Q: What does r2SCAN+SOC give for monoclinic Y6C2NO3 (C2/m, #12) (at 2 GPa)?
A: The mean atomic volume is 14.7 Å³/atom.

Q: What does r²SCAN give for AlRhF6 (R-3) (+3% uniaxial strain along [1-100])?
A: The mean atomic volume is 11.3 Å³/atom.

Task: estimate the GGA-PBEsol result for rhombohedral SnPb4Te5 (R-3m, #166) (-3% biaxial strain in the (0001) plane) (remark: without LO-TO splitting).
Answer: top zone-centre optical mode 136 cm^-1

Q: What does HSE give for cubic SnPtLi2 (F-43m, #216)?
A: The mean atomic volume is 15.6 Å³/atom.

Task: estimate the PET-OMAD-S (machine-learned potential) result for Ta2NbRu (P4/mmm) (-0.75% biaxial strain in the (100) plane).
Answer: strain energy 1.660 meV per atom and mean biaxial stress (tension positive) -2.271 GPa

Task: estimate the BLYP+U result for orthorhombic NbLuO4 (Pban, #50) (remark: doubtful).
Answer: directionally averaged hole effective mass (harmonic mean) 1.966 m_0

Task: estimate the r2SCAN+D3(BJ) result for tetragonal BiLiOSe (P4/nmm, #129) (-2.25% biaxial strain in the (001) plane).
Answer: strain energy 9.501 meV per atom and mean biaxial stress (tension positive) -3.967 GPa

Experiment gives LiO (P63/mmc) a volume of 8.37 Å³/atom (diffraction).
Q: What does PET-OMAD-S+D3(BJ) (machine-learned potential) give for hexagonal LiO (P63/mmc)?
A: The mean atomic volume is 7.6 Å³/atom.

Task: estimate the GGA-PBEsol result for orthorhombic ordered CdS0.5Se0.5 (Pmc21, #26).
Answer: E_form -0.60 eV per atom

Q: What does GGA-PBEsol give for tetragonal CdRbAs (P4/nmm, #129)?
A: The wavenumber of the lowest-lying optical phonon at the Brillouin zone centre (negative if imaginary) is 54.30 cm^-1, the average lattice thermal conductivity at 300 K is 2.005 W/mK, the lattice thermal conductivity perpendicular to the c axis at 300 K is 2.593 W/mK, the c-axis lattice thermal conductivity at 300 K is 0.828 W/mK and the mean phonon thermal conductivity κph at 300 K, excluding phonon-isotope scattering is 2.012 W/mK.

Q: What does r2SCAN+SOC give for Si5CGe4 (R3m) (-3% uniaxial strain along [0001])?
A: The DOS within ~0.2 eV of EF is 0.051 states/eV per atom.

Q: What does HSE give for orthorhombic WRu3O8 (Immm, #71) (remark: doubtful)?
A: The calculated VBM–CBM gap is 0.53 eV.

Experiment gives unstrained Ni3V (I4/mmm) a volume of 11.31 Å³/atom (diffraction).
Task: estimate the BLYP result for D022 Ni3V (+1.6% uniaxial strain along [001]).
Answer: mean atomic volume 11.8 Å³/atom

Task: estimate the GGA-PBEsol result for orthorhombic CrNb5 (Cmmm, #65).
Answer: bulk modulus B 189 GPa

Q: What does MS-B86bl give for cubic SnZrBa2O6 (Fm-3m, #225) (at 4 GPa)?
A: The mean atomic volume is 14.4 Å³/atom.

Task: estimate the HSE result for tetragonal PbS2 (I4/mcm, #140) (+1.2% uniaxial strain along [100]).
Answer: c 7.559 angstrom, volumetric mass density 6.315 g/cm3, mean NN distance 2.407 angstrom, shortest S–neighbor distance in the first coordination shell 2.072 angstrom, distance from sulfur to the furthest atom in its first coordination sphere 2.072 angstrom and average lateral strain -0.466 %

Task: estimate the GGA-PBEsol result for InMg5 (P4/mmm).
Answer: bulk modulus B 39 GPa

Task: estimate the GGA-PBEsol result for tetragonal CuRuNb2 (P4/mmm, #123).
Answer: wavenumber of the lowest-lying optical phonon at the Brillouin zone centre (negative if imaginary) 136.2 cm^-1

Task: estimate the HSE result for cubic Cd3BeS4 (P-43m, #215) (+1% biaxial strain in the (001) plane, other dimensions held).
Answer: calculated VBM–CBM gap 2.70 eV

Task: estimate the r²SCAN result for monoclinic Rb2HOBr (P21/m, #11) (+1% uniaxial strain along [001]).
Answer: wavenumber of the lowest-lying optical phonon at the Brillouin zone centre (negative if imaginary) 36.36 cm^-1, average ε∞ 2.409 and static refractive index n(0) averaged over directions 1.552

Q: What does r2SCAN+D3(BJ) give for CsGeSbI6 (P312)?
A: The E_form is -0.88 eV per atom.

Task: estimate the r²SCAN result for trigonal AlB3P2As2 (P3m1, #156).
Answer: mean atomic volume 14.6 Å³/atom

Task: estimate the HSE result for InAlGe2 (P4/mmm) (remark: doubtful: it relaxed to a cell whose proportions differ from the given one's by over 8%).
Answer: elastic modulus C11 -16.27 GPa, elastic modulus C12 86.12 GPa, elastic modulus C13 33.88 GPa, elastic modulus C33 73.39 GPa and elastic modulus C44 14.48 GPa

Q: What does GGA-PBEsol give for tetragonal AlCs2H5 (P4/mmm, #123)?
A: The G_Hill is 15.74 GPa, the Young's modulus (Voigt–Reuss–Hill average) is 37.36 GPa, the elastic modulus C11 is 42.85 GPa, the elastic modulus C12 is -0.45 GPa and the elastic modulus C13 is 11.33 GPa.

Task: estimate the GGA-PBEsol result for trigonal Mo2HfC2N (P3m1, #156).
Answer: E_form -0.50 eV per atom

Experimentally, AlGa2N3 (alloy, P63mc) has a band gap of 4.09 eV (film, photoluminescence peak).
Task: estimate the HSE result for trigonal AlGa2N3 (P3m1, #156) (at 10 GPa).
Answer: calculated VBM–CBM gap 3.98 eV

Q: What does SOGGA give for orthorhombic ordered Sn0.5Ge0.5 (Pmma, #51)?
A: The calculated VBM–CBM gap is 0.00 eV.

Task: estimate the MACE-MPA-0 (machine-learned potential) result for monoclinic Sn3Ge4C3 (Cm, #8).
Answer: mean atomic volume 18.2 Å³/atom

Q: What does LDA give for PtTe5 (P-1)?
A: The DOS within ~0.4 eV of EF is 0.410 states/eV per atom.

Q: What does GGA-PBEsol give for monoclinic LuYLi2SeS3 (Pm, #6)?
A: The ε(0) is 18.5.

Q: What does GGA-PBEsol give for trigonal AlYSc2N4 (P3m1, #156)?
A: The calculated VBM–CBM gap is 1.69 eV.

Q: What does optPBE-vdW give for rhombohedral Bi6O8S (R-3, #148)?
A: The mean atomic volume is 18.4 Å³/atom.